Simulation summary

According to GW (G0W0 from HSE06), CrFCl2 (Immm) has a calculated VBM–CBM gap of 5.02 eV.

At the HSE06 level, AuCuSb2O2Se2 (P-4m2) shows a calculated VBM–CBM gap of 0.54 eV.

When WSSe (R3m) is measured, the optical gap is 1.77 eV (film, 1 layer, 295 K, micro-photoluminescence peak). According to GLLB-SC, WSSe (P3m1) (+0.75% (0001) biaxial strain) has a calculated VBM–CBM gap of 0.82 eV.

Measurements on GaP0.5As0.5 (alloy, F-43m) find a band gap of 2.0 eV (300 K). According to WC, CuAu-ordered GaP₀.₅As₀.₅ (P4̄m2) has a calculated VBM–CBM gap of 0.93 eV.

According to vdW-DF2, C₁₀H₆S₂ (P1̄) (under 1 GPa pressure) has a calculated VBM–CBM gap of 2.24 eV.

According to r2SCAN, Ti6Ge2Pt (P-62m) (on the lattice of Ti6Ge2Si) has a calculated VBM–CBM gap of 0.00 eV.

Experiment gives Ga2Te5 (I4/m) a smallest direct gap of 1.36 eV (film, optical absorption corrected for scattering). At the SCAN level, Ga2Te5 (I4/m) (+3.38% shear strain between [001] and [100]) shows a calculated VBM–CBM gap of 1.17 eV.

According to LDA, TiMnCo₆ (P4/mmm) has a calculated VBM–CBM gap of 0.00 eV.

According to MS-PBEl, Hf₂TiS₄Se₂ (Cm) (+0.5% (001) biaxial strain) has a calculated VBM–CBM gap of 0.54 eV.

At the HSE06 level, K₄CuAgSbBi (Cm) (uniaxial strain ε = +1% along [001]) shows a calculated VBM–CBM gap of 1.53 eV.

According to DD-RSH-CAM, Cs2PdH6 (Fm-3m) has a calculated VBM–CBM gap of 6.14 eV.

According to DD-r2SCANH, orthorhombic cesium lead bromide (Pnma) has a calculated VBM–CBM gap of 4.66 eV.